1. hexagonal Mo3ReS8 (P-6m2), (0001) biaxial strain, ε = +3%: PBE+D3(BJ) cell parameter a 3.242 Å, lattice constant c 23.74 Å, ρ 5.611 g/cm^3, average distance from each atom to its closest neighbor 2.413 Å, minimum distance from Re to its nearest neighbors 2.389 Å, maximum first-shell Re–neighbour separation r_max 2.389 Å
2. monoclinic CoIr2Ru (C2/m): BLYP average DOS within approximately ±0.2 eV of the Fermi level 1.182 states/eV per atom, mean magnitude of the group velocity on the Fermi surface 4.210 10⁵ m/s, spin polarization near EF -5.67 %, largest local spin magnetic moment μ_spin 1.099 μB
3. orthorhombic Ba2O6SnTi (Amm2): rigid-ion Morse (force field) (remark: doubtful) cell volume per atom 13.4 Å³ per atom
4. FeCoPdCu (Pmmm): GGA-PBEsol cell volume per atom 12.1 Å³ per atom
5. MoS2, sheet, +1.5% uniaxial strain in its plane, at right angles to a shortest lattice vector, other dimensions held: GGA-PBE elastic strain energy 2.411 meV/atom, uniaxial stress (tension positive) 1.889 N/m
6. orthorhombic Ag3H4LiPd2 (Amm2): GGA-PBE average DOS within approximately ±0.2 eV of the Fermi level 0.146 states/eV per atom
7. tetragonal Ag2PtZn (P4/mmm): SevenNet-l3i5 (machine-learned potential) (remark: doubtful: it relaxed to a cell whose proportions differ from the given one's by over 8%) second-order elastic constant C11 84.55 GPa, second-order elastic constant C12 130.5 GPa, second-order elastic constant C13 101.6 GPa, second-order elastic constant C33 201.8 GPa, second-order elastic constant C44 21.92 GPa
8. IrSb3 (Im-3): MACE-MPA-0+D3(BJ) (machine-learned potential) cell volume per atom 25.1 Å³ per atom [measured: volume = 24.73 Å³/atom (diffraction)]
9. orthorhombic Hf3O8Zr (Cmmm), at 10 GPa: MACE-MPA-0 (machine-learned potential) cell volume per atom 10.6 Å³ per atom
10. hexagonal SbSe4V (P-6m2), magnetic ordering: ferromagnetic: LDA average DOS within approximately ±0.4 eV of the Fermi level 0.620 states/eV per atom, spin polarization near EF -12.22 %, largest local spin magnetic moment μ_spin 0.585 μB
11. monoclinic C3GeO8 (C2), (001) biaxial strain, ε = +3%: LDA me* 0.90 mₑ
12. RuCuGa6 (P-6m2): PET-OMat-S (machine-learned potential) formation energy from the elements -0.05 eV per atom
13. hexagonal Ag4In (P-6m2), +3.6% biaxial strain in (0001), no Poisson relaxation: GGA-PBEsol average distance from each atom to its closest neighbor 2.913 Å, minimum distance from Ag to its nearest neighbors 2.875 Å, maximum first-shell Ag–neighbour separation r_max 3.095 Å
14. monoclinic CuZr (Cm): r²SCAN formation energy from the elements -0.15 eV per atom
15. monoclinic AgGaH4O4 (P2/m): PBEsol+D3 theoretical minimum direct energy gap 0.931 eV
16. Sc2InN3 (P-3m1), +1.2% biaxial strain in the (0001) plane: HSE03 theoretical E_gap 2.01 eV
17. CsTlCl3 (Fm-3m), +1% uniaxial strain along [110]: LDA (remark: doubtful) reciprocal of the direction-averaged inverse hole effective mass 0.578 mₑ
18. orthorhombic S4SnV (Cmmm), at 1 GPa: MS2 magnetic moment per atom 0.18 μ_B/atom
19. hexagonal AsCrNi (P-62m): LAK largest local spin magnetic moment μ_spin 3.394 μB [measured: ordered moment = 1.25 μB (powder, for Cr, neutron diffraction)]
20. tetragonal FeRuTa2 (P4/mmm): GGA-PBE theoretical E_gap 0.00 eV
21. orthorhombic PdPt3Si2 (Amm2), (010) biaxial strain, ε = +1%: GGA-PBEsol theoretical E_gap 0.00 eV
22. PdSe (P63/mmc), +1% uniaxial strain along [0001]: PET-OMAD-S (machine-learned potential) cell volume per atom 17.8 Å³ per atom [measured: unstrained PdSe (P42/mbc): volume = 19.50 Å³/atom (153 K, diffraction)]
23. orthorhombic Ge3Pt2 (Pnma), +2.4% uniaxial strain parallel to [001]: WC average DOS within approximately ±0.4 eV of the Fermi level 0.272 states/eV per atom
24. Cu2NiSn (Fm-3m): AM05 (remark: doubtful: it includes the strain energy of another functional's geometry) formation energy from the elements 0.02 eV per atom [measured: Cu2NiSn (alloy, Fm-3m): formation enthalpy = -56.39 kJ/mol (298 K, tin solution drop calorimetry)]
25. cubic BaBrI (F-43m), at 8 GPa: GGA-PBEsol cell parameter a 7.407 Å, ρ 5.624 g/cm^3, average distance from each atom to its closest neighbor 3.208 Å, minimum distance from I to its nearest neighbors 3.208 Å, maximum first-shell I–neighbour separation r_max 3.208 Å, volumetric strain -18.45 % [measured: BaBrI (Pnma): density = 5.2 g/cm³ (single crystal, Eu-doped)]
26. Ga2Al3As5 (I-4m2), -0.8% biaxial strain in the (001) plane: GFN1-xTB (tight binding) cell volume per atom 22.4 Å³ per atom
27. AlPS4, atomically thin sheet, cell parameters taken from CrPS4: GGA-PBE CBM depth below vacuum 4.04 eV
28. HfS4Ti, atomically thin sheet, biaxially strained in plane by +3%: revTPSS valence band maximum below the vacuum level 6.42 eV
29. monoclinic CrSe2V (C2/m), (001) biaxial strain, ε = +2%: GGA-PBE magnetic moment per atom 0.00 μ_B/atom
30. Cd2SnSiO6 (Fm-3m): MACE-MPA-0 (machine-learned potential) isotropic aggregate VP 5.646 km/s, transverse sound velocity vt of the polycrystalline aggregate 1.952 km/s, Debye temperature from elastic constants 296.4 K
31. HfZr3Si8 (Amm2): GGA-PBE cell volume per atom 16.7 Å³ per atom
32. monoclinic Cl8HgK4Zn (Pm): HSE06@PBE theoretical minimum direct energy gap 4.459 eV